Calculated properties

PBEsol run on β-silicon nitride in #176, -1.2% biaxial strain parallel to (0001) finished: lattice constant a = 7.535 Å, lattice constant c = 2.927 Å, density = 3.237 g/cm³, mean distance to the nearest neighbour = 1.723 Å, shortest distance from N to its first shell of neighbours = 1.719 Å, longest distance from N to its first shell of neighbours = 1.735 Å [experiment: unstrained Si3N4 (P63/m): a = 7.602, c = 2.906 Å (150 K, diffraction); unstrained Si3N4 (β, P63/m): density = 3200 kg/m³]
MACE-MPA-0 (machine-learned potential) run on iron nickel palladium boride (Fe2NiPdB4) in #6 finished: volume = 8.5 Å³/atom
PET-OMat-S (machine-learned potential) run on lanthanum chromium germanide (LaCrGe3) in #194, +1.5% biaxial strain parallel to (10-10) finished: volume = 19.7 Å³/atom [experiment: unstrained LaCrGe3 (P63/mmc): volume = 19.20 Å³/atom (295 K, diffraction)]
CHGNet 0.3.0 (machine-learned potential) run on strontium titanium molybdenum oxide (Sr2TiMoO6) in #87, -3% uniaxial deformation along [100] finished: energy relative to the unstrained cell = 3.796 meV/atom, uniaxial stress, positive in tension = -3.465 GPa
SevenNet-l3i5 (machine-learned potential) run on VNi3N in Pm-3m finished: formation energy = 0.03 eV/atom
PBE+U run on EuPd6Si6 in Ibam finished: magnetic moment = 0.54 μB/atom
WC run on Sr2HfPbO6 in I4/m (remark: doubtful) finished: hole mass (harmonic mean over directions) = 1.389 m_e
PBEsol run on Nb3WO8 in P2/m finished: density of states within about 0.4 eV of the Fermi level = 0.437 states/eV per atom
GLLB-SC run on Al8AsP3Sb4 in R3m, +3% uniaxial strain along [11-20], other dimensions held finished: calculated smallest direct gap = 1.006 eV
PBE run on lead zirconium titanium oxide (Pb3ZrTi2O9) in #35 finished: lattice constant a = 5.574 Å, lattice constant b = 16.72 Å, lattice constant c = 4.594 Å, density = 7.388 g/cm³, mean distance to the nearest neighbour = 2.018 Å, shortest distance from O to its first shell of neighbours = 1.743 Å
mBJ run on gallium scandium aluminum oxide (GaScAl2O6) in #44 finished: calculated smallest direct gap = 4.588 eV
PBEsol run on gold (Au) in #225 finished: bulk modulus = 176 GPa [experiment: bulk modulus = 165 GPa]
PBEsol run on WMo3 in P2/m finished: transverse speed of sound in a polycrystal = 3.243 km/s, elastic Debye temperature = 433.2 K
PET-OMat-S (machine-learned potential) run on Bi2Na2S3Se in #44, -3.6% uniaxial deformation along [010] finished: energy relative to the unstrained cell = 12.75 meV/atom, uniaxial stress, positive in tension = -4.850 GPa
PBEsol run on ordered Sc0.5Al0.5N in #156 (remark: without LO-TO splitting) finished: highest zone-center phonon = 662 cm-1
HSEsol run on In3PAs2 in #156, ordering with P3m1 symmetry, 17% of pairs unlike finished: calculated band gap = 0.61 eV [experiment: In3PAs2 (alloy, F-43m): band gap = 0.7 eV (0 K, transmission edge and photoluminescence)]
PBE run on TiNbAl6 intermetallic in #65, -0.5% uniaxial deformation along [100] finished: volume = 15.9 Å³/atom
PBE+D3(BJ) run on α-BeI2 in Ibam, +0.8% uniaxial strain along [001] finished: energy relative to the unstrained cell = 0.181 meV/atom, uniaxial stress, positive in tension = 0.236 GPa
LDA run on CsCl-type FeV, -1.5% (001) biaxial strain, out-of-plane dimension fixed finished: magnetic moment = 0.34 μB/atom [experiment: unstrained FeV (Pm-3m): net moment = 0.41 μB/atom (roughly)]
non-SCC DFTB+LJ (tight binding) run on C5Si in #156, -0.75% biaxial strain parallel to (0001) finished: hole mass (harmonic mean over directions) = 0.545 m_e, energy relative to the unstrained cell = 1.561 meV/atom, mean in-plane stress, positive in tension = -4.369 GPa
PET-OMat-S (machine-learned potential) run on lithium iron nickel oxide (Li2FeNi3O8) in #166, +3% uniaxial deformation along [0001] finished: volume = 9.9 Å³/atom
MACE-MPA-0 (machine-learned potential) run on barium tantalum titanium oxide (Ba3TaTi2O9) in #123, -2% biaxial strain parallel to (001) finished: volume = 13.4 Å³/atom
GFN1-xTB (tight binding) run on Ge4Si3 in R3m, -3.6% biaxial strain in the (0001) plane, other dimensions held finished: energy relative to the unstrained cell = 38.98 meV/atom, mean in-plane stress, positive in tension = -8.092 GPa
optB88-vdW run on cubic BaZrO3 in Pm-3m, -2% biaxial strain in the (111) plane finished: energy relative to the unstrained cell = 11.94 meV/atom, mean in-plane stress, positive in tension = -6.439 GPa